Calculated properties

NiAgPb4 (P4/mmm) / MACE-MPA-0 (machine-learned potential) / volume: 26.8 Å3/atom
Cs3LaY2S6 (Cm) / r2SCAN / volume: 30.5 Å3/atom
Mg3PtZn2 (P4/mmm, No. 123) / r2SCAN / volume: 16.7 Å3/atom
CuPS4 (P-1, No. 2) / PET-OMAD-S+D3(BJ) (machine-learned potential) / volume: 21.3 Å3/atom
ZrTiTe4 (P2/m, No. 10), under biaxial strain of -1.2% in the (100) plane / LDA / volume: 26.5 Å3/atom
MgIn2SnO6 (R3, No. 146), under uniaxial strain of +0.5% in the [1-100] direction / PET-OMAD-S+D3(BJ) (machine-learned potential) / volume: 11.8 Å3/atom
SnSi3Ge4 (P3m1, No. 156) / r2SCAN / volume: 23.1 Å3/atom
HfZrVN3 (P-6m2) / r2SCAN / volume: 10.8 Å3/atom
HfScIn (P4/nmm, No. 129) / PBEsol / volume: 22.8 Å3/atom
MgZr2Au3 (P4/mmm, No. 123) / r2SCAN-L / volume: 19.1 Å3/atom
In2PSb (C2/m, No. 12) / HSE06 / volume: 24.2 Å3/atom
hexagonal close-packed Ti, under biaxial strain of -2.4% in the (10-10) plane / r2SCAN / volume: 16.9 Å3/atom [experiment: unstrained Ti (P63/mmc): volume = 17.66 Å³/atom (diffraction)]
Ga3Al2P3As2 (R3m, No. 160) / PET-OMAD-S (machine-learned potential) / volume: 21.2 Å3/atom
CdZn3Hg2S5Se (Cm, No. 8) / PET-MAD-S 1.6+D3(BJ) (machine-learned potential) / volume: 22.6 Å3/atom
ZnGa2STe2Se (P1, No. 1), under biaxial strain of +1.6% in the (100) plane / PBEsol / volume: 26.4 Å3/atom
Tl2ZrF6 (P-3m1, No. 164), under biaxial strain of +1% in the (0001) plane / PBEsol / volume: 17.4 Å3/atom
MoPtSe4 (P-6m2, No. 187) / r2SCAN+rVV10 / volume: 21.3 Å3/atom
Pt2Cu5Ag (I4/mmm, No. 139) / PBEsol / volume: 13.0 Å3/atom
InGaSe2 (R3m, No. 160) / PBEsol / volume: 22.3 Å3/atom
Nb4VMo (P-3m1) / PBEsol / volume: 16.4 Å3/atom
V4Fe3W (Im-3m) / PET-OMat-S (machine-learned potential) / volume: 12.7 Å3/atom
ZrMoS4 (Cm, No. 8) / HSE06+D3(BJ) / volume: 18.4 Å3/atom
BaCa3Ge8 (R32, No. 155), under uniaxial strain of -4.5% in the [0001] direction / PBEsol / volume: 23.7 Å3/atom
Ag4Mg2InGa (P4/mmm, No. 123) / PET-OMat-S (machine-learned potential) / volume: 18.4 Å3/atom
HfGe2 (Fddd) / GAM / volume: 17.1 Å3/atom [experiment: HfGe2 (Cmcm): volume = 18.03 Å³/atom (diffraction)]
MgCN2 (P63/mmc, No. 194), at 3 GPa / r2SCAN / volume: 10.5 Å3/atom
Zn2SiO4 (Pbam, No. 55) / rigid-ion Morse (force field) / volume: 9.2 Å3/atom [experiment: Zn2SiO4 (R-3): volume = 12.42 Å³/atom (diffraction)]
ZrNbN2 (P4/mmm, No. 123) / rMS-RPBEl / volume: 11.4 Å3/atom
BePbZnCdS4 (I-4, No. 82) / r2SCAN / volume: 22.0 Å3/atom
TiTe2S (P21/m, No. 11) / HSE06+D3(BJ) / volume: 21.4 Å3/atom
2H-SnS2, under uniaxial strain of +0.8% in the [11-20] direction / PET-OMat-S+D3(BJ) (machine-learned potential) / volume: 22.7 Å3/atom
LaRuAsO (P4/nmm, No. 129) / MACE-MPA-0 (machine-learned potential) / volume: 17.7 Å3/atom